DFT results

formula & symmetry & system & theory & remark & result & experiment \\
\hline
W2SnS3Se3 & Cm & +1.6% biaxial strain in the (001) plane & r2SCAN+D3(BJ) & - & lattice parameter a 18.25 Å; unit-cell parameter b 3.403 Å; lattice constant c 6.575 Å; D$_{calc}$ 7.047 g/cc; mean NN distance 2.495 Å; shortest S–neighbor distance in the first coordination shell 2.442 Å & - \\
tetragonal TaPt$_6$Al & #123 & - & DFT-r2SCAN & - & lattice parameter a 3.943 Å; lattice constant c 7.832 Å; D$_{calc}$ 18.80 g/cc; mean NN distance 2.773 Å & - \\
tetragonal ordered In$_{0.25}$Ga$_{0.25}$Al$_{0.5}$P & #82 & - & DFT-r2SCAN & - & lattice parameter a 5.573 Å; lattice constant c 11.15 Å; D$_{calc}$ 3.475 g/cc; mean NN distance 2.390 Å & - \\
Sc6PdAuIn4 & I4/mmm & - & DFT-r2SCAN & doubtful: the k-mesh, or the interpolation on it, may be too coarse & lattice parameter a 4.734 Å; lattice constant c 22.71 Å & - \\
1T-TaSe$_2$ & - & +0.8% uniaxial strain along [11-20] & r2SCAN+D3(BJ) & - & lattice parameter a 3.485 Å; lattice constant c 6.269 Å; D$_{calc}$ 8.495 g/cc; mean NN distance 2.589 Å; shortest Ta–neighbor distance in the first coordination shell 2.589 Å; longest Ta–neighbour distance in the first coordination sphere 2.594 Å & unstrained TaSe2 (1T, P-3m1): a = 3.477, c = 6.272 Å, density 8.569 g/cm³ \\
tetragonal GaAl$_2$P$_2$Sb & #119 & at 4 GPa & DFT-r2SCAN & - & lattice parameter a 3.962 Å; lattice constant c 16.87 Å; D$_{calc}$ 3.854 g/cc; mean NN distance 2.397 Å; shortest Al–neighbor distance in the first coordination shell 2.362 Å; longest Al–neighbour distance in the first coordination sphere 2.567 Å & - \\
tetragonal BeZnSi$_2$P$_4$ & #82 & - & DFT-PBEsol & - & lattice parameter a 5.218 Å; lattice constant c 10.32 Å; D$_{calc}$ 3.006 g/cc; mean NN distance 2.215 Å; mean P–neighbor distance (4 nearest neighbors) 2.253 Å & - \\
tetragonal Sr$_2$GeO$_4$ & #139 & - & DFT-HSE06 & - & lattice parameter a 3.836 Å; lattice constant c 12.34 Å; D$_{calc}$ 5.703 g/cc; mean NN distance 2.073 Å & - \\
tetragonal Ba$_2$Sr$_2$P$_2$O & #139 & - & DFT-r2SCAN & - & lattice parameter a 4.876 Å; lattice constant c 16.79 Å; D$_{calc}$ 4.391 g/cc; mean NN distance 2.812 Å & - \\
hexagonal ScAlCO & #186 & +1.6% uniaxial strain along [1-100] & DFT-r2SCAN & - & lattice parameter a 3.285 Å; lattice constant c 10.16 Å; D$_{calc}$ 3.530 g/cc; mean NN distance 1.951 Å; shortest C–neighbor distance in the first coordination shell 2.040 Å; longest C–neighbour distance in the first coordination sphere 2.059 Å & - \\
Hf2CrMn3 & R-3m & -0.75% uniaxial strain along [1-100] & DFT-r2SCAN & doubtful & lattice parameter a 5.161 Å; lattice constant c 11.99 Å; D$_{calc}$ 10.29 g/cc; mean NN distance 2.633 Å; shortest Hf–neighbor distance in the first coordination shell 2.912 Å; longest Hf–neighbour distance in the first coordination sphere 3.158 Å & - \\
cubic NaBaSb & #216 & - & DFT-r2SCAN & - & lattice parameter a 7.922 Å; D$_{calc}$ 3.769 g/cc; mean NN distance 3.430 Å & - \\
orthorhombic Ga$_2$NSb & #26 & - & DFT-r2SCAN & - & lattice parameter a 3.694 Å; unit-cell parameter b 6.617 Å; lattice constant c 6.127 Å; D$_{calc}$ 6.103 g/cc; mean NN distance 2.162 Å; shortest Sb–neighbor distance in the first coordination shell 2.602 Å & - \\
Ca2SnO4 & Pbam & - & DFT-r2SCAN & - & lattice parameter a 5.745 Å; unit-cell parameter b 9.713 Å; lattice constant c 3.266 Å; D$_{calc}$ 4.790 g/cc; mean NN distance 2.154 Å; shortest Ca–neighbor distance in the first coordination shell 2.352 Å & a = 5.754, b = 9.702, c = 3.266 Å (diffraction, on the paper's own axes) \\
orthorhombic Rb$_2$PdF$_3$Cl & #38 & - & DFT-HSE06 & - & lattice parameter a 3.867 Å; unit-cell parameter b 10.01 Å; lattice constant c 8.509 Å; D$_{calc}$ 3.727 g/cc; mean NN distance 2.280 Å; shortest Rb–neighbor distance in the first coordination shell 2.898 Å & - \\
hexagonal MoAs$_2$ & #187 & - & DFT-r2SCAN & - & lattice parameter a 3.474 Å; lattice constant c 5.462 Å; D$_{calc}$ 7.150 g/cc; mean NN distance 2.456 Å; mean As–neighbor distance (4 nearest neighbors) 2.493 Å & - \\
rhombohedral ordered MgS$_{0.5}$Te$_{0.5}$ & #160 & - & DFT-r2SCAN & - & lattice parameter a 4.269 Å; lattice constant c 21.10 Å; D$_{calc}$ 3.115 g/cc; mean NN distance 2.539 Å; closest interatomic contact involving magnesium 2.444 Å & - \\
6H-CdI$_2$ & #156 & - & r2SCAN+D3(BJ) & - & lattice parameter a 4.255 Å; lattice constant c 20.77 Å; D$_{calc}$ 5.600 g/cc; mean NN distance 2.998 Å & CdI2 (α): density 5.67 g/cm³ \\
PdSO4 & C2/c & - & DFT-PBEsol & - & lattice parameter a 7.286 Å; unit-cell parameter b 6.389 Å; lattice constant c 7.567 Å; D$_{calc}$ 3.898 g/cc; mean NN distance 1.577 Å; β angle of the conventional unit cell 101.6 ° & a = 7.84, b = 5.18, c = 7.91 Å (on the paper's own axes) \\
Na4AuIBrCl & P2/m & +0.8% uniaxial strain along [001] & DFT-r2SCAN & - & lattice parameter a 7.263 Å; unit-cell parameter b 4.223 Å; lattice constant c 7.514 Å; D$_{calc}$ 4.057 g/cc; mean NN distance 2.941 Å; shortest Au–neighbor distance in the first coordination shell 3.032 Å & - \\
AlPd3 & Pm-3m & - & DFT-r2SCAN & - & lattice parameter a 3.872 Å; D$_{calc}$ 9.905 g/cc; mean NN distance 2.738 Å & - \\
monoclinic Pb$_3$Se$_2$Te & #11 & - & DFT-r2SCAN & - & lattice parameter a 7.702 Å; unit-cell parameter b 4.452 Å; lattice constant c 10.91 Å; D$_{calc}$ 8.054 g/cc; mean NN distance 3.120 Å; β angle of the conventional unit cell 90.05 ° & - \\
TaAlSi & Fdd2 & - & DFT-r2SCAN & - & lattice parameter a 4.967 Å; unit-cell parameter b 8.828 Å; lattice constant c 8.399 Å; D$_{calc}$ 8.513 g/cc; mean NN distance 2.617 Å & - \\
RbLiCl2 & P4/nmm & +2.4% uniaxial strain along [001] & DFT-r2SCAN & - & lattice parameter a 4.757 Å; lattice constant c 9.380 Å; D$_{calc}$ 2.556 g/cc; mean NN distance 2.649 Å; shortest Rb–neighbor distance in the first coordination shell 3.372 Å; longest Rb–neighbour distance in the first coordination sphere 3.952 Å & - \\